DFT results

| Crystal | Space group | Case | measured | Theory | Remark | Result |
|---|---|---|---|---|---|---|
| Pb3SSeTe | C2/m | - | - | HISS | - | computed energy band gap 0.86 eV |
| chalcopyrite ZnGeAs2 | I-42d | Ta substituting for Zn, 1 in 8 | - | GGA-PBEsol | - | substitution energy 2.34 eV |
| ZrCo₃B₂ | R-3m | Ti-on-Zr substitution (Ti_Zr) (site 1 of 2), 1 out of 6 | - | r2SCAN+rVV10+SOC | - | density of states N(E) averaged over approximately E_F ± 0.4 eV 0.508 states/eV per atom |
| In₂Al₄P₃As₃ | P3m1 | Ge-on-P substitution (Ge_P) (site 3 of 3), 1 out of 12 | - | r²SCAN | - | cell parameter a 4.029 Å; lattice parameter c 20.06 Å; ⟨d_NN⟩ (dopant site, 4-fold coordination) 2.489 Å; ΔV_atom/V_atom 0.480 % |
| WCo₈ | I4/mmm | - | - | DFT-LDA | - | magnetization M 0.97 μ_B/atom |
| Bi₂AsSe | R-3m | neutral As on the Bi site (As_Bi), supercell of 28 atoms | - | BLYP | - | density of states N(E) averaged over approximately E_F ± 0.4 eV 0.486 states/eV per atom |
| Mg₄LaCu | P-62m | neutral vacant Mg site (Va_Mg) (next to 2 Cu, 2 La and 8 Mg), 54 atoms per supercell, pure elements as reference | - | GGA-PBEsol | - | formation energy 1.19 eV |
| Ra₂MgF₆(100) surface | I4/mmm | 8.2 Å thick layer | - | SOGGA | - | E_vac − E_CBM 1.48 eV |
| TiCo6Si6 | P-31m | Sb substituting for Si (site 1 of 3), 1 in 18 | - | GGA-PBEsol | - | substitution energy 2.31 eV |
| Cs₂K₂HgAs₂ | R-3m | neutral vacant As site (Va_As), 28 atoms per supercell, pure elements as reference | - | MS-B86bl | doubtful: it includes the strain energy of another functional's geometry | formation energy 2.16 eV |
| scandium niobate | Pnc2 | - | ScNbO4 (monoclinic wolframite-type, P2/c): band gap = 4.8 eV (powder, UV-vis diffuse reflectance) | B3LYP | - | computed largest energy gap near the Fermi level 5.233 eV; computed occupied-unoccupied gap 5.233 eV |
| B1 lead(II) selenide | - | Te-on-Pb substitution (Te_Pb), 1 out of 16 | - | rev-vdW-DF2 | doubtful | net μ_spin per cell 0.250 μ_B; maximum local spin moment 0.072 μ_B |